Simulation summary

* SnInPrSrO6 [No. 7]: HSE06 (remark: 4f levels left out) calculated energy gap 4.14 eV
* GaVTi2 [No. 123], (1 1 1) facet: r²SCAN E_surf 1.91 J m⁻²
* Ba2GeO3 [No. 14]: r²SCAN E_form -2.53 eV/atom
* MgCu2SiTe4 [No. 31]: r2SCAN+rVV10 calculated energy gap 1.01 eV
* Fe3Ni24Si5 [Pm-3m]: r²SCAN maximum local moment m_max 3.23 μ_B, μ0M 0.64 T, magnitude of the spin polarisation P at the Fermi energy 57 %, energy advantage of parallel spin alignment over the best alternative arrangement 173 meV per magnetic atom
* Sn8Mn16Nb7Ta [No. 107]: r²SCAN rigidity modulus 47 GPa, tensile modulus 122 GPa
* ZrNiAl-type SnPdLa: r²SCAN rigidity modulus 41 GPa, tensile modulus 107 GPa
* GaY3O6 [No. 206]: r²SCAN average volume per atom 13.6 Å³/atom
* NbTi2NiN4 [No. 8]: r²SCAN average volume per atom 10.7 Å³/atom
* SnZn2Sb2Te [No. 156]: r2SCAN+rVV10 calculated energy gap 0.00 eV
* Cr3CdRbCs3Br12 [No. 148]: r2SCAN+rVV10 bulk modulus B 31 GPa
* Pd2NiF6 [No. 61]: r2SCAN+U+rVV10 average volume per atom 11.6 Å³/atom
* Sb4Te3 [No. 166]: r2SCAN+rVV10 E_form -0.09 eV/atom
* Sr3MgO4 [Pmmm]: r2SCAN+U ρ 4.66 g/cm^3
* ZrF2 [No. 194]: r2SCAN+rVV10 E_form -3.17 eV/atom
* Al2O3 [No. 33], no spin: r²SCAN average volume per atom 9.0 Å³/atom [experiment: Al2O3 (Pna21): volume 8.97 Å³/atom (diffraction)]
* FeMo3O6 [R3]: r2SCAN+U E_form -1.86 eV/atom
* bismuthinite (Bi2S3): r2SCAN+rVV10 E_form -0.44 eV/atom [experiment: formation enthalpy -143.1 kJ/mol, or -0.2966 eV/atom (bismuthinite)]
* TiZr2O6 [No. 70]: r²SCAN E_form -3.54 eV/atom
* Cs2Sn2Se3 [P213], (201) surface: r2SCAN+rVV10 (remark: perhaps lowered by a distortion) E_surf 0.22 J m⁻²
* ZnBe2Si3N6 [Cm]: r²SCAN E_form -1.20 eV/atom
* Cd3Te2Se [Imm2], reaction: uptake_O2: the RPA on a reaction (on r2SCAN's orbitals, with some energies from r2SCAN+rVV10) (remark: with the correction of another form of a product) exothermicity of O2 uptake (RPA) 3.53 eV per molecule
* Ba6Si [No. 148]: r²SCAN (remark: the magnetic order is undecided) maximum local moment m_max 0.20 μ_B, μ0M 0.05 T, magnitude of the spin polarisation P at the Fermi energy 67 %
* Cu2SiO5 [No. 2]: r²SCAN maximum local moment m_max 0.58 μ_B, μ0M 0.06 T, magnitude of the spin polarisation P at the Fermi energy 99 %, energy advantage of parallel spin alignment over the best alternative arrangement 5 meV per magnetic atom